formula  symmetry  theory  bulk modulus [GPa]  observed
Zr2N3H2  R-3m  r²SCAN+D4  89  -
Ca2La3Ge3 (calcium lanthanum germanide)  P63/mcm  DFT-r2SCAN  51  -
YFe4Ge2 (yttrium iron germanide)  P42/mnm  DFT-r2SCAN  124  -
Cu7Zr16N16Se12  R3m  DFT-r2SCAN  140  -
PdTi9O20 (palladium titanium oxide)  I-4  r²SCAN+U  190  -
intermetallic PdAg3  Pmm2  DFT-r2SCAN  121  -
NaBC  P63/mmc  DFT-r2SCAN  144  -
InTaF8 (indium tantalum fluoride)  Cmmm  r²SCAN+rVV10  50  -
BiCu3Se4 (bismuth copper selenide)  I-42m  DFT-r2SCAN  64  -
Zr5CTe3  Pnma  DFT-r2SCAN  53  -
ordered Nd2Te0.5Se2.5  I-4  DFT-r2SCAN  58  -
Zr2CuAs  P21/m  DFT-r2SCAN  142  -
MoAlB MAB phase  -  DFT-r2SCAN  225  bulk modulus 232.9 GPa (layered orthorhombic MoAlB, ceramic, 300 K, resonant ultrasound spectroscopy)
ordered Hg0.5Cd0.5  P63/mmc  r²SCAN+rVV10  48  -
CsCuThSe3 (cesium copper thorium selenide)  Cmcm  DFT-r2SCAN  30  -
ScZrTe2  P-3m1  DFT-r2SCAN  78  -